Calculated properties

When SiSn [P63mc] is calculated with DFT (r2SCAN), the calculated minimum direct band gap is 0.444 eV.
We ran DFT-PBE on trigonal mercury zinc sulfide (HgZn5S6) [P3m1, No. 156] and found that its calculated minimum direct band gap is 0.911 eV.
When calcium oxide (CaO) is calculated with GLLB-SC, the calculated minimum direct band gap is 7.647 eV. When it is measured, the smallest direct gap is 6.88 eV (NaCl structure, 2 K, at X).
We ran B3PW91 on zinc-blende ZnSe [F-43m] (-2% uniaxial strain along [111]) and found that its calculated minimum direct band gap is 2.474 eV. Experimentally, unstrained ZnSe (cubic, F-43m) has a band gap of 2.67 eV (300 K).
We ran GW (G₀W₀@PBE) on orthorhombic ScGe2NbO6 [Amm2, No. 38] (biaxial ε∥ = -3%, (001) plane) and found that its calculated minimum direct band gap is 4.687 eV.
When a sheet of InSbSeTe2 is calculated with HSE06@PBE, the calculated minimum direct band gap is 1.428 eV.
When orthorhombic PbHg2SeTe2 [Imm2, No. 44] is calculated with HSE06@PBE, the calculated minimum direct band gap is 0.939 eV.
When hexagonal BN (uniaxial strain ε = +1% along [1-100]) is calculated with rev-vdW-DF2, the calculated minimum direct band gap is 3.487 eV. Experimentally, BN (hexagonal (h-BN), P63/mmc) has a smallest direct gap of 6.45 eV (film, doped, 300 K, photocurrent excitation spectroscopy).
We ran HSE06@PBE on a 2D slab of Ge2S3Se (with the lattice vectors of Sn2S3Se) and found that its calculated minimum direct band gap is 1.414 eV.
We ran HSEsol on tetragonal lead calcium titanium oxide (PbCaTi2O6) [P4/mmm, No. 123] (under an applied pressure of 1.5 GPa) and found that its calculated minimum direct band gap is 3.419 eV.
When tetragonal NaAg2SbS4 [I-42m, No. 121] is calculated with mBJ, the calculated minimum direct band gap is 1.538 eV.
When rock-salt GaN [Fm-3m, No. 225] is calculated with hybrid DFT (HSE06), the calculated minimum direct band gap is 4.097 eV. In the lab, GaN (wurtzite, P63mc) shows a band gap of 3.4 eV (optical).
When Sr2HfZrO6 [P4/mmm] (on the lattice of Sr2HfTiO6) is calculated with DFT-PBEsol, the calculated minimum direct band gap is 3.661 eV.
We ran GW (G₀W₀@PBE) on trigonal MgZnSeTe [P3m1, No. 156] and found that its calculated minimum direct band gap is 2.698 eV.
We ran GW (G₀W₀@LDA) on trigonal cadmium zinc telluride (CdZn2Te3) [P3m1, No. 156] and found that its calculated minimum direct band gap is 1.661 eV.
We ran HSE06@PBE on rhombohedral hafnium tin oxide (HfSnO4) [R-3m, No. 166] and found that its calculated minimum direct band gap is 4.515 eV.
We ran PBE0@PBE on monoclinic Ge3Si7 [Cm, No. 8] and found that its calculated minimum direct band gap is 2.055 eV.
When PdF2-type MgF2 is calculated with GW (G₀W₀@PBEsol), the calculated minimum direct band gap is 11.19 eV. Experiment gives MgF2 (P42/mnm) a band gap of 12.0 eV.
When AlGaAs2 [Cm] is calculated with DFT-PBEsol, the calculated minimum direct band gap is 0.875 eV.
When ilmenite-type LiTaO3 [R-3] is calculated with HSE06@PBE, the calculated minimum direct band gap is 6.297 eV. When LiTaO3 (R3c) is measured, the smallest direct gap is 4.9 eV (298 K).
We ran PBEsol+D3(BJ) on tetragonal InAlAsSb [P-4m2, No. 115] and found that its calculated minimum direct band gap is 0.186 eV.
When cubic SrZrO3 [Pm-3m] is calculated with WC, the calculated minimum direct band gap is 3.586 eV.
We ran HSE06@PBE on GaAlSb2 [P3m1] and found that its calculated minimum direct band gap is 0.835 eV.
We ran HSE06@PBE on monoclinic Ge3Si3N8 [Pm, No. 6] and found that its calculated minimum direct band gap is 4.678 eV.
When tetragonal titanium oxide (TiO2) [P42/nmc, No. 137] is calculated with GW (G₀W₀@LDA), the calculated minimum direct band gap is 3.958 eV. In experiments on TiO2 (anatase, I41/amd), the smallest direct gap is 3.5 eV.
We ran HSE06@PBE on monoclinic strontium hafnium tin oxide (Sr2HfSnO6) [C2/m, No. 12] (under an applied pressure of 4 GPa) and found that its calculated minimum direct band gap is 6.308 eV.
We ran HSE06@PBE on orthorhombic indium aluminum nitride (InAl2N3) [Cmc21, No. 36] and found that its calculated minimum direct band gap is 3.470 eV.
When tetragonal LiBO2 [I-42d, No. 122] (uniaxial strain ε = -0.5% along [001]) is calculated with GW (G₀W₀@PBE), the calculated minimum direct band gap is 9.995 eV. Experiment gives unstrained LiBO2 (P21/c) an optical gap of 7.56 eV (vacuum-UV transmission cutoff).
When rhombohedral Li2Sr6SbAsO12 [R-3, No. 148] ((11-20)-plane biaxial strain: +1.6%, cell clamped out of plane) is calculated with DFT-PBEsol, the calculated minimum direct band gap is 3.250 eV.
We ran DFT (LDA) on orthorhombic TiSi3O8 [Cmmm, No. 65] (biaxial ε∥ = -1.6%, (100) plane) and found that its calculated minimum direct band gap is 1.747 eV.
We ran HSE06@PBE on orthorhombic SiC [Pnnm, No. 58] and found that its calculated minimum direct band gap is 2.667 eV. In experiments on SiC (cubic, F-43m), the smallest direct gap is 6.0 eV (300 K).
When tetragonal AgGaS2 (under an applied pressure of 1 GPa) is calculated with hybrid DFT (HSE06), the calculated minimum direct band gap is 2.226 eV. As measured, AgGaS2 (I-42d) at ambient pressure has a band gap of 2.7 eV (77 K, photoluminescence excitation).